Formula	Space group	Case	Theory	Remark	Result	experiment
SrMnAs	P4/nmm, tetragonal	-	LDA	not the ground state	N(E) within ~0.2 eV of EF 0.706 states/eV per atom; spin polarization ratio near the Fermi energy -36.20 %; maximum site-projected spin moment 1.900 μB	-
B19 TiAu martensite	-	-3% biaxial strain in the (100) plane	GGA-PBEsol	-	N(E) within ~0.2 eV of EF 1.032 states/eV per atom; mean carrier speed at the Fermi energy 3.140 10⁵ m/s; spin polarization ratio near the Fermi energy 12.65 %; maximum site-projected spin moment 0.243 μB; ΔE vs. the undeformed cell 28.15 meV per atom; direction-averaged in-plane stress σip (positive for tension) -9.737 GPa	TiAu (Pmma): ordered moment = 0.15 μB (for Ti, at 2 K, by neutron diffraction, on a polycrystal)
Sn4SSeTe2	R3m, rhombohedral	+1.2% biaxial strain in the (11-20) plane	PET-OMat-S (machine-learned potential)	-	ΔE vs. the undeformed cell 1.618 meV per atom; direction-averaged in-plane stress σip (positive for tension) 0.664 GPa	-
MgCd2BeSSe3	Pm	-	GGA-PBEsol	-	lowest zone-center optical phonon frequency (negative if imaginary) 25.08 cm-1	-
NS2O	P-1, triclinic	at 8 GPa	rVV10	without LO-TO splitting	maximum zone-center phonon frequency (no LO-TO splitting) 1099 cm-1	-
2H-TaS2	P63/mmc	+3% biaxial strain in the (0001) plane	r2SCAN+D3(BJ)	-	lowest zone-center optical phonon frequency (negative if imaginary) 25.55 cm-1	-
Sr2NiZnN	P4/mmm	-	HSE	-	lowest zone-center optical phonon frequency (negative if imaginary) 58.95 cm-1	-
BaRh2Ga3	P6/mmm	-	LDA	-	N(E) within ~0.2 eV of EF 0.720 states/eV per atom	-
ordered Ni2Ge0.5Si0.5	P4/mmm, tetragonal	-	r²SCAN	-	lowest zone-center optical phonon frequency (negative if imaginary) 147.6 cm-1	-
K2CaCdBi2	P-4m2, tetragonal	-	GGA-PBEsol	doubtful: the gap is so narrow that the bands may be inverted	effective mass of electrons 0.04 mₑ	-
ZrNb2C	Cmmm, orthorhombic	-	GGA-PBEsol	-	N(E) within ~0.2 eV of EF 0.599 states/eV per atom; mean carrier speed at the Fermi energy 3.233 10⁵ m/s; orientationally averaged unscreened plasma frequency 3.945 eV; direction-averaged ρλ 14.23 10⁻¹⁶ Ω m²	-
La2ZnNiO6	R-3, rhombohedral	on the lattice of La2ZnPtO6	DD-r2SCANH	-	calculated Eg (direct) 2.559 eV	-
ScV2Ga4	I4/mmm	-	GGA-PBEsol	-	ρ(300 K) 28 uOhm cm	-
CsK4CuO2S	P4/mmm	-	r2SCAN+D3(BJ)	doubtful: it includes the strain energy of another functional's geometry	formation enthalpy -1.2 eV per atom	-
ZrSn3S7Se	P3m1	-	LDA	-	hole effective mass (harmonic mean over directions) 0.530 mₑ	-
YScV2O8	I-4, tetragonal	+1.5% biaxial strain in the (001) plane	HSE	-	calculated E_gap 4.0 eV	-
ordered Sn0.25Si0.25Ge0.5	P3m1, trigonal	+1% biaxial strain in the (0001) plane	r²SCAN	-	volume 25 Å³/atom	-
CuAu2Ag6Sn3	C2/m, monoclinic	-	GGA-PBEsol	doubtful: the cell and its end members may not have kept one structure	mixing energy relative to AuAg2Sn and CuAg2Sn in the P4/mmm structure 4.602 meV per atom	-
AgAu2Al	P63/mmc, hexagonal	-	HISS+SOC	-	N(E) within ~0.2 eV of EF 0.269 states/eV per atom	-
magnesium silicon arsenide	Pna21, orthorhombic	-	r2SCAN+D3(BJ)	-	volume 23 Å³/atom	-
cesium azide	R-3m, rhombohedral	-	GGA-PBEsol	-	lowest zone-center optical phonon frequency (negative if imaginary) 98.46 cm-1; mean electronic dielectric constant ε∞ 2.332; direction-averaged n(0) 1.527; refractive index difference ne − no 0.354	-
Fr2BaCl4	I4/mmm, tetragonal	-	HISS	-	calculated Eg (direct) 6.198 eV	-
Zn3CoN	P4/mmm, tetragonal	-	HSE	doubtful	volume 13 Å³/atom	-
BaPb3Se4	Cmmm	-	r²SCAN	doubtful	effective mass of electrons 0.17 mₑ	-